Computed values

Task: estimate the rVV10 result for B2 ScRu.
Answer: atomic volume 16.7 Å^3/atom
When it is measured, the volume is 16.43 Å³/atom (diffraction).

Task: estimate the vdW-DF-C09 result for tetragonal In2NSb (space group P-4m2).
Answer: atomic volume 24.3 Å^3/atom

Q: What does rev-vdW-DF2 give for trigonal Pt2Se3Te (space group P3m1) (under biaxial strain of -2.4% in the (0001) plane)?
A: The atomic volume is 21.4 Å^3/atom.

Q: What does DFT-LDA give for monoclinic Sn2OH2 (space group C2/m) (under biaxial strain of +1.5% in the (010) plane)?
A: The atomic volume is 15.3 Å^3/atom.

Q: What does r2SCAN meta-GGA give for α-tungsten diphosphide (ε_[001] = -2.4%, uniaxial)?
A: The atomic volume is 14.6 Å^3/atom.
Experiment gives unstrained WP2 (C2/m) a volume of 14.60 Å³/atom (diffraction).

Task: estimate the r2SCAN+D4 result for trigonal Al3NPAs (space group P3m1) (ε_[0001] = -2.4%, uniaxial).
Answer: atomic volume 17.2 Å^3/atom

Q: What does MACE-MPA-0 (machine-learned potential) give for orthorhombic CFTSe (space group Fmm2) (under biaxial strain of -1.6% in the (100) plane)?
A: The atomic volume is 23.2 Å^3/atom.

Q: What does GFN1-xTB (tight binding) give for monoclinic W4S3Se4Te (space group Cm) (ε_[010] = +1.6%, uniaxial) (remark: doubtful: it relaxed to a cell whose proportions differ from the given one's by over 8%)?
A: The atomic volume is 18.4 Å^3/atom.

Task: estimate the LAK result for IrRhNiAl3 (space group P3m1).
Answer: atomic volume 13.2 Å^3/atom

Q: What does DFT (PBEsol) give for trigonal Co2NCl (space group P3m1)?
A: The atomic volume is 12.3 Å^3/atom.

Task: estimate the DFT (PBE) result for PdZnAl (space group F-43m).
Answer: atomic volume 17.5 Å^3/atom

Q: What does PET-OMat-S (machine-learned potential) give for CuPt-ordered GaInSb2 (ε_[11-20] = -2%, uniaxial)?
A: The atomic volume is 33.0 Å^3/atom.